First-principles data

In2GaTe2Se (I4mm), neutral missing gallium atom (VGa), 30-atom cell / DFT-HSE06 / DOS within ~0.4 eV of EF: 0.345 states/eV per atom
L12 Fe3Ga / DFT (LDA) / DOS within ~0.4 eV of EF: 0.823 states/eV per atom / spin polarization near the Fermi level: -11.25 % / maximum site-projected spin moment: 2.134 μ_B; vs experiment: Fe3Ga (Fm-3m): ordered moment = 1.7 μB (for Fe)
Ti2V2Cu (Fmmm) / DFT-r2SCAN / DOS within ~0.4 eV of EF: 1.171 states/eV per atom
IrSn2 (Fm-3m), nickel on the tin site (NiSn), 1 in 16 / TM / DOS within ~0.4 eV of EF: 0.502 states/eV per atom